First-principles data

r2SCAN+U+rVV10 run on C4H14Br2N2NiO6 in P21/c finished: shear modulus = 12.8 GPa, Young's modulus = 33.2 GPa, Poisson ratio = 0.30, density = 2.41 g/cm³, hydrostatic bulk modulus = 25.9 GPa, universal anisotropy index = 1.1
DFT-r2SCAN run on Sc2MnGa5 in No. 139 finished: shear modulus = 61.5 GPa, Young's modulus = 149 GPa, Poisson ratio = 0.21, density = 6.08 g/cm³, hydrostatic bulk modulus = 86.1 GPa, universal anisotropy index = 0.01
DFT-r2SCAN run on La2SbS5 in No. 55 finished: shear modulus = 40.6 GPa, Young's modulus = 104 GPa, Poisson ratio = 0.28, density = 5.05 g/cm³, hydrostatic bulk modulus = 75.2 GPa, universal anisotropy index = 0.43
DFT-r2SCAN run on La2Pd5Ag in I4/mmm finished: shear modulus = 45.5 GPa, Young's modulus = 120 GPa, Poisson ratio = 0.32, density = 10 g/cm³, hydrostatic bulk modulus = 111 GPa, universal anisotropy index = 0.01
DFT-r2SCAN run on Bi4O7 in P-1 finished: shear modulus = 41.1 GPa, Young's modulus = 105 GPa, Poisson ratio = 0.28, density = 9.15 g/cm³, hydrostatic bulk modulus = 75.6 GPa, universal anisotropy index = 0.76; vs experiment: bulk modulus 101 GPa (synchrotron powder XRD in a diamond anvil cell)
DFT-r2SCAN run on ScMnRh2 in No. 123 finished: shear modulus = 74.9 GPa, Young's modulus = 194 GPa, Poisson ratio = 0.30, density = 8.36 g/cm³, hydrostatic bulk modulus = 159 GPa, universal anisotropy index = 0.03
r2SCAN+U run on MgCoRuO6 in P-31c finished: shear modulus = 75.5 GPa, Young's modulus = 192 GPa, Poisson ratio = 0.27, density = 5.10 g/cm³, hydrostatic bulk modulus = 132 GPa, universal anisotropy index = 0.38
r2SCAN+rVV10 run on Y4AsPTe2 in No. 10 finished: shear modulus = 49.4 GPa, Young's modulus = 122 GPa, Poisson ratio = 0.23, density = 5.68 g/cm³, hydrostatic bulk modulus = 76.6 GPa, universal anisotropy index = 0.86
DFT-r2SCAN run on Cu3SnO4 in Cm finished: shear modulus = 24.4 GPa, Young's modulus = 65.8 GPa, Poisson ratio = 0.35, density = 6.13 g/cm³, hydrostatic bulk modulus = 56.6 GPa, universal anisotropy index = 3.5
DFT-r2SCAN run on Ba2PtCuZn6 in R-3m finished: shear modulus = 17.2 GPa, Young's modulus = 47.1 GPa, Poisson ratio = 0.37, density = 7.05 g/cm³, hydrostatic bulk modulus = 61.9 GPa, universal anisotropy index = 8.4
r2SCAN+rVV10 run on La2SbSe in No. 123 finished: shear modulus = 36.2 GPa, Young's modulus = 91.6 GPa, Poisson ratio = 0.26, density = 6.29 g/cm³, hydrostatic bulk modulus = 64.9 GPa, universal anisotropy index = 1.9
DFT-r2SCAN run on Hf5ZrN4 in No. 12 finished: shear modulus = 109 GPa, Young's modulus = 279 GPa, Poisson ratio = 0.28, density = 12.3 g/cm³, hydrostatic bulk modulus = 211 GPa, universal anisotropy index = 0.41